Calculations on a neutral In-on-Si antisite (site 2 of 3) in tetragonal La2Pd3InSi4 (P-4m2, no. 115) (supercell of 30 atoms) with DFT-PBEsol yield a density of states within about 0.4 eV of the Fermi energy of 0.351 states/eV per atom.

With PET-OMat-S (machine-learned potential), we obtain for Co2NiPt7Pd2 (I4mm) a VRH shear modulus G of 72.30 GPa, a Young's modulus E in the Hill approximation of 193.3 GPa, a maximum zone-centre phonon frequency ω_max of the modelled cell of 231.6 cm^-1, a Poisson's ratio ν_H in the Hill approximation of 0.337, a polycrystalline longitudinal sound velocity of 4.184 km s⁻¹ and a polycrystalline transverse sound velocity of 2.075 km s⁻¹.

Calculations on monoclinic ordered In0.75Ga0.25Sb (C2, no. 5) with DFT-PBEsol yield a density of states within about 0.4 eV of the Fermi energy of 0.425 states/eV per atom.

Calculations on monoclinic GdBiO3 (Cm, no. 8) with DFT (r2SCAN) yield a VRH shear modulus G of 28.19 GPa, a Young's modulus E in the Hill approximation of 73.33 GPa, a maximum site-projected spin moment of 6.906 Bohr magnetons and a Poisson's ratio ν_H in the Hill approximation of 0.301.

Calculations on In substituting for Ge in Cu2GeS3 (Imm2) (1 in 5) with optPBE-vdW yield a density of states within about 0.4 eV of the Fermi energy of 0.254 states/eV per atom.

With HSEsol, we obtain for a (101)-oriented surface of tetragonal V3Cr2Ru (P4/mmm, no. 123) (5.5 Å thick film) a density of states within about 0.2 eV of the Fermi energy of 0.587 states/eV per atom.

With hybrid DFT (HSE06), we obtain for a (010)-oriented surface of orthorhombic Mg2La3Pt2AuIn (Amm2, no. 38) (6.6 Å thick film) (remark: doubtful: it includes the strain energy of another functional's geometry) a surface energy per unit area of 1.1 J m-2.

With DFT (LDA), we obtain for a neutral Sc vacancy (8-fold site) in triclinic Sc3Si5 (P1, no. 1) (32-site supercell, μ_Si at the Si-rich limit) (remark: doubtful: it includes the strain energy of another functional's geometry) a formation energy of 2.2 eV.

Calculations on Ga substituting for Cd (site 3 of 6) in Cd3SSe2 (P3m1) (1 in 18) with DFT-PBEsol yield a substitutional energy of 0.6 eV.

With hybrid DFT (HSE06), we obtain for a Zn atom occupying an In lattice site in orthorhombic InSn2Br5 (Fmmm, no. 69) (1 in every 4 substituted) a maximum site-projected spin moment of 0.420 Bohr magnetons.

With hybrid DFT (HSE06), we obtain for a (100) surface slab of SrMgAg (around 8 Å in thickness, indices relative to the ordered structure's axes, outermost Ag exchanged for Pt) a calculated VBM–CBM gap of 0.0 eV.

With DFT (r2SCAN), we obtain for a Hf atom occupying a Sc lattice site (site 1 of 2) in monoclinic CaSc4Se5 (C2/m, no. 12) (1 in every 12 substituted) a unit-cell edge length a of 13.04 Å, a b lattice parameter of 3.910 Å, a unit-cell edge length c of 9.585 Å, an average bond length at the dopant site (6 nearest neighbors) of 2.756 Å and an atomic volume change ΔΩ/Ω_0 of -0.270 %.

Calculations on a (11-20)-oriented surface of trigonal Lu2O2Se (P-3m1, no. 164) (5.6 Å thick film) with PET-MAD-S 1.6 (machine-learned potential) yield a surface energy per unit area of 1.3 J m-2.

With MACE-MPA-0 (machine-learned potential), we obtain for orthorhombic TeSeO4 (Ima2, no. 46) a formation energy per atom of -1.1 eV atom⁻¹.

With HSE12s, we obtain for RuNi8 (I4/mmm) an atomic volume of 12 A^3/atom.

With MACE-MPA-0 (machine-learned potential), we obtain for a neutral Sn vacancy in monoclinic ordered CdSnP0.5Sb1.5 (C2, no. 5) (pure-element reservoirs, 32-atom supercell) a formation energy of 0.9 eV.

Calculations on a (110) surface slab of Ba2ZnIn (~14 Å thick, outermost Ba replaced by Ca) with hybrid DFT (HSE06) yield a calculated VBM–CBM gap of 0.0 eV.

Calculations on a freestanding sheet of trigonal SnGeTe3 (P-31m, no. 162) (1 ML) with rVV10 (remark: doubtful) yield a density of states within about 0.2 eV of the Fermi energy of 0.517 states/eV per atom.

With DFT-PBEsol, we obtain for CsK2CdF5 (Immm) an atomic volume of 19 A^3/atom.

With DFT-PBEsol, we obtain for Ir substituting for Rh in ScRh2Ni (P4/mmm) (1 in 16) a substitutional energy of 0.0 eV.

Calculations on an Ir atom occupying a Bi lattice site in rhombohedral Bi2Se3 (1 in every 14 substituted) with RS-DDH yield a calculated widest band gap in the vicinity of the Fermi level of 0.584 eV and a calculated HOMO-LUMO gap of 0.584 eV. Experimentally, undoped Bi2Se3 (trigonal layered, R-3m) has a band gap of 0.2 eV (optical measurement).

Calculations on Bi substituting for Se in Rb2CdSe2O6 (R-3m) (1 in 6) with B3LYP yield a calculated widest band gap in the vicinity of the Fermi level of 3.401 eV, a calculated HOMO-LUMO gap of 1.919 eV, a total spin moment per cell of 1 Bohr magnetons and a maximum site-projected spin moment of 0.244 Bohr magnetons. Experiment gives undoped Rb2CdSe2O6 (R-3m) a band gap of 4.75 eV (powder, UV-vis diffuse reflectance).

Calculations on a Zn atom occupying a Pt lattice site in monoclinic Ti3Rh2Pt2 (C2/m, no. 12) (1 in every 8 substituted) with BEEF-vdW (remark: doubtful: it includes the strain energy of another functional's geometry) yield a substitutional energy of 1.1 eV.

With optB88-vdW, we obtain for orthorhombic ordered Ta2.5Nb1.5Si3 (Amm2, no. 38) (remark: doubtful: it includes the strain energy of another functional's geometry) a formation energy per atom of -0.3 eV atom⁻¹.

Calculations on monoclinic ordered PbS0.25Te0.25Se0.5 (P2_1/m, no. 11) with PET-OMAD-S (machine-learned potential) yield an atomic volume of 29 A^3/atom.

Calculations on a neutral Pd vacancy in tetragonal Hf2PdNi9 (P4/mmm, no. 123) (pure-element reservoirs, 48-atom supercell) with DFT (r2SCAN) yield a formation energy of 1.4 eV.

With DFT (r2SCAN), we obtain for an I atom occupying a Te lattice site (next to 5 Ba and 1 Ca) in orthorhombic ordered Ba0.75Ca0.25Te (Cmmm, no. 65) (1 in every 16 substituted) a substitutional energy of 0.5 eV.

With HISS, we obtain for tetragonal BaIrNiSi2 (I-4m2, no. 119) a density of states within about 0.4 eV of the Fermi energy of 0.350 states/eV per atom.

With HISS+SOC, we obtain for SC16 GaAs (Pa-3) a calculated widest band gap in the vicinity of the Fermi level of 0.231 eV and a calculated HOMO-LUMO gap of 0.231 eV. Experimentally, GaAs (F-43m) has a band gap of 1.43 eV (bulk).

With r2SCAN+rVV10+SOC, we obtain for a neutral Ru-on-Al antisite in cubic RuAl12 (Im-3, no. 204) (26-site supercell, μ_Al at the Al-rich limit) (remark: doubtful: it includes the strain energy of another functional's geometry) a formation energy of 1.5 eV.

With HSE12s, we obtain for a (010)-oriented surface of orthorhombic Ca2Ni (Pnma, no. 62) (3.9 Å thick film) a calculated VBM–CBM gap of 0.0 eV.

With rVV10, we obtain for a freestanding sheet of monoclinic HfSnS4 (C2/c, no. 15) (number of layers: 2) a cleavage energy of 0.4 J m-2.